rev-vdW-DF2 gives LaPd (P63/mmc) a V/N of 27.2 Å^3/atom.

PET-OMAD-S (machine-learned potential) gives ordered CdS0.8Se0.2 (R3m) (-0.5% biaxial strain in the (0001) plane) a V/N of 25.2 Å^3/atom.

DFT (r2SCAN) predicts that Au6InO8 (Fm-3m) has a V/N of 16.5 Å^3/atom.

MACE-MPA-0 (machine-learned potential) predicts that SrLiSn (P-6m2) has a V/N of 28.6 Å^3/atom.

DFT (r2SCAN) predicts that MnCo2Sn (Fm-3m) (+0.5% biaxial strain in the (111) plane) has a V/N of 13.3 Å^3/atom. When unstrained MnCo2Sn (Fm-3m) is measured, the volume is 13.57 Å³/atom (diffraction).

rVV10 gives B1 tantalum monocarbide (-0.8% biaxial strain in the (001) plane) a V/N of 11.2 Å^3/atom. In the lab, unstrained TaC (Fm-3m) shows a volume of 11.04 Å³/atom (diffraction).

hybrid DFT (HSE06) predicts that Co5CuAg6 (Cmmm) has a V/N of 15.4 Å^3/atom.

rVV10 predicts that C3H12GaN (R3m) (at 2 GPa) has a V/N of 8.1 Å^3/atom. As measured, C3H12GaN (R3m) at ambient pressure has a volume of 9.78 Å³/atom (150 K, diffraction).

PET-MAD-S 1.6 (machine-learned potential) gives CaCuAsF (P4/nmm) a V/N of 16.4 Å^3/atom.

PET-OMat-S (machine-learned potential) predicts that Ta2NiSi2 (P4/mbm) has a V/N of 14.4 Å^3/atom.

DFT (r2SCAN) predicts that In4GaB2N7 (Imm2) has a V/N of 11.8 Å^3/atom.

DFT (PBEsol) predicts that Zn4Hg3Se3Te4 (R3m) has a V/N of 28.3 Å^3/atom.

vdW-DF2 gives diphosphorus trioxide (R3m) a V/N of 17.6 Å^3/atom. Measurements on P2O3 (P21/m) find a volume of 16.60 Å³/atom (diffraction).

DFT-LDA gives V3Al (P63/mmc) a V/N of 13.2 Å^3/atom.

AM05 gives ZrNi2In5 (I4/mmm) (+1% biaxial strain in the (001) plane) a V/N of 18.5 Å^3/atom.

PET-OMAD-S (machine-learned potential) predicts that Ga6AlAsSb6 (R3m) (+1% biaxial strain in the (0001) plane) has a V/N of 28.2 Å^3/atom.

DFT (r2SCAN) predicts that MnFe2Al (F-43m) (remark: not the ground state) has a V/N of 12.6 Å^3/atom.

DFT (r2SCAN) gives K2PdS2 (Cmc21) a V/N of 24.9 Å^3/atom.

DFT (r2SCAN) gives PtCoO2 delafossite (-2% uniaxial strain along [1-100]) a V/N of 10.1 Å^3/atom.

DFT (r2SCAN) gives Na4HgP2 (R-3m) (-1.5% uniaxial strain along [0001]) a V/N of 25.7 Å^3/atom. In experiments on unstrained Na4HgP2 (R-3m), the volume is 26.32 Å³/atom (diffraction).

DFT (PBEsol) gives ScZn3AlO6 (R3m) a V/N of 11.1 Å^3/atom.

HSE12+SOC predicts that LiMg2AlSe4 (I-4) has a V/N of 24.6 Å^3/atom.

rMS-RPBEl predicts that Ti2Fe3Al (P4/mmm) (+1% uniaxial strain along [001]) has a V/N of 12.5 Å^3/atom.

DFT (r2SCAN) gives Cs2AgAuSe2 (P-6m2) a V/N of 32.3 Å^3/atom.

hybrid DFT (HSE06) predicts that CsCl-type calcium telluride has a V/N of 30.0 Å^3/atom. Measurements on CaTe (Fm-3m) find a volume of 31.93 Å³/atom (diffraction).

PET-OMat-S (machine-learned potential) predicts that CeNiPb (P63/mmc) has a V/N of 22.7 Å^3/atom.

DFT (PBEsol) gives HfSn3S4Te4 (C2) a V/N of 27.2 Å^3/atom.

MACE-MPA-0+D3(BJ) (machine-learned potential) gives C4H8I4Sn (P-421c) (+1% biaxial strain in the (110) plane) (remark: doubtful: it relaxed to a cell whose proportions differ from the given one's by over 8%) a V/N of 18.6 Å^3/atom. In the lab, unstrained C4H8I4Sn (P-421c) shows a volume of 19.25 Å³/atom (298 K, diffraction).

DFT (PBEsol) predicts that VPdGa (P63/mmc) (remark: not the ground state; doubtful) has a V/N of 13.9 Å^3/atom.

MACE-MPA-0 (machine-learned potential) gives BiRuO3 (Pm-3m) a V/N of 12.7 Å^3/atom.

DFT (r2SCAN) gives MgZn3S2TeSe (Pm) a V/N of 23.3 Å^3/atom.

SevenNet-0 (machine-learned potential) gives HfZrGe2O8 (Cm) a V/N of 13.3 Å^3/atom.